1. Ga4 Ni9 Y1 (space group I4/mcm): PBE magnetic moment per atom 0.00 μB per atom
2. Co1 Pd2 Pt1 (space group P2/m), with the lattice vectors of CoPd₂Ni: r2SCAN magnetic moment per atom 0.74 μB per atom
3. L10 NiPt (space group P4/mmm): PBEsol magnetic moment per atom 0.48 μB per atom; vs measured: Ni0.5Pt0.5 (alloy, Fm-3m): saturation moment per atom 0.22 μB (average moment per atom)
4. Cd1 Cu2 O4 Sn1 (space group P3̄m1), -3% strain along [11̄00], no Poisson relaxation: PBEsol (remark: doubtful) magnetic moment per atom 0.07 μB per atom
5. Co1 Cu1 F6 Mn1 (space group P3̄1c): PBE+U magnetic moment per atom 0.11 μB per atom
6. As2 Fe6 P1 (space group Imm2): PBE magnetic moment per atom 1.05 μB per atom
7. Cd2 Cr1 O4 (space group Fmmm): PBEsol (remark: not the ground state) magnetic moment per atom 0.00 μB per atom
8. Bi1 Cr1 O5 Sn1 (space group C2/m): PBE+U magnetic moment per atom 0.00 μB per atom
9. Al1 Co4 Mo1 (space group F4̄3m): PBEsol magnetic moment per atom 0.14 μB per atom
10. CsVTeO6 (space group Imma): r2SCAN magnetic moment per atom 0.00 μB per atom
11. wolframite-type MnReO₄: r2SCAN magnetic moment per atom 0.00 μB per atom
12. Mn2 Th1 (space group P6₃/mmc), FM ordering: r2SCAN magnetic moment per atom 1.48 μB per atom
13. Co1 Mn1 P1 (space group P6̄2m), (0001) biaxial strain, ε = +2.4%: PBEsol magnetic moment per atom 1.02 μB per atom; vs measured: unstrained Co1 Mn1 P1 (Pnma): saturation moment per atom 1.01 μB (powder, magnetization)
14. Cd1 Mn3 Se4 (space group P3m1), (0001) biaxial strain, ε = +2.4%: PBE0 magnetic moment per atom 1.88 μB per atom
15. Co (space group Fm-3m), spins ferromagnetic: LDA magnetic moment per atom 1.57 μB per atom; vs measured: Co (fcc, Fm-3m): saturation moment per atom 1.7 μB (approximate value)
16. VPd3Ni2SiGe2 (space group Pm): PBEsol magnetic moment per atom 0.15 μB per atom